Calculated properties

According to DFT (PBE), Pb4S3Se [R-3m, No. 166] (uniaxially strained by -0.8% along [0001]) has a ⟨ε⊥⟩ of 0.267 %.
According to GFN1-xTB (tight binding), tetragonal copper(I) tetraiodomercurate(II) (uniaxially strained by +1.2% along [110]) has an atomic volume of 33.7 Å^3/atom. Experiment gives unstrained Cu2HgI4 (I-42m) a volume of 32.45 Å³/atom (diffraction).
At the DFT (PBEsol) level, bismuth aluminum oxide (Bi2Al4O9) [Pbam, No. 55] shows a cell length a of 7.693 Å, a b-axis lattice constant of 8.151 Å, a cell length c of 5.709 Å, a crystal density of 6.215 g/cm³, a mean nearest-neighbour (NN) spacing of 1.858 Å and a minimum distance from O to its nearest neighbors of 1.746 Å. In experiments on Bi2Al4O9 (Pbam), a = 7.713, b = 8.114, c = 5.691 Å (diffraction, on the paper's own axes) and the density is 6220 kg/m³.
According to DFT (PBEsol), Rb2Ge2Cl3Br3 [P-4m2] has a cell length a of 5.311 Å, a cell length c of 10.63 Å, a crystal density of 3.668 g/cm³ and a mean nearest-neighbour (NN) spacing of 2.852 Å.
At the DFT (PBEsol) level, indium gallium aluminum phosphide (InGaAlP3) [P6_3mc, No. 186] (remark: doubtful) shows a static k value of 12.2.
According to GW (G₀W₀@PBE), gallium scandium nitride (GaSc5N6) [P-6m2, No. 187] has a calculated Eg (direct) of 2.370 eV.
At the PBE+D3(BJ) level, tungsten molybdenum sulfide (WMoS4) [P-6m2, No. 187] shows a crystal density of 6.517 g/cm³, a mean nearest-neighbour (NN) spacing of 2.403 Å, a cell length a of 3.151 Å, a cell length c of 12.09 Å and an average Mo-site bond length (6 nearest neighbors) of 2.400 Å.
At the PBE+U level, NaPbV2F9 [C2/c] shows a net magnetic moment μ of 0.31 μB/atom.
At the PBE+D3(BJ) level, 1T-niobium ditelluride [P-3m1, No. 164] ((0001) plane strained biaxially by +1.5%) shows a N(E) within ~0.2 eV of EF of 0.660 states/eV per atom, a Fermi-surface average of vF of 4.427 10⁵ m/s, a strain energy Es of 4.459 meV per atom and an avg. in-plane stress (+ = tension) of 1.847 GPa.
According to rev-vdW-DF2, TaMo3S5Se3 [P3m1, No. 156] ((0001) plane strained biaxially by +2%) has a net magnetic moment μ of 0.03 μB/atom.
At the DFT (PBE) level, Ti8BiO7 [Cmmm] shows a N(E) within ~0.4 eV of EF of 0.555 states/eV per atom, a spin polarization near EF of 10.15 % and a maximum site-projected spin moment of 0.187 μB.
At the DFT (PBE) level, rock-salt ZrN [Fm-3m] shows an atomic volume of 12.1 Å^3/atom. In experiments on it, the volume is 11.99 Å³/atom (diffraction).
According to DFT (PBEsol), palladium selenate [C2/c, No. 15] ([100]–[010] shear strain: +1.2%) has a hole effective mass mh* harmonically averaged over directions of 2.389 m0, a strain energy Es of 0.136 meV per atom and a stress in shear of 0.236 GPa.
At the LAK level, Sn2BiTaO6 [R-3] shows a conduction-band effective mass of 1.06 m0.
According to EAM (force field), CuAl3 intermetallic [C2/m, No. 12] (ε = +2.4% along [100], all other strain components zero) has a strain energy Es of 5.951 meV per atom and a uniaxial stress (+ tensile, − compressive) of 5.472 GPa.
At the DFT (PBEsol) level, Li2CdPb intermetallic [Fm-3m, No. 225] (remark: without LO-TO splitting) shows a highest phonon wavenumber at q = 0 (without LO–TO splitting) of 290 cm-1.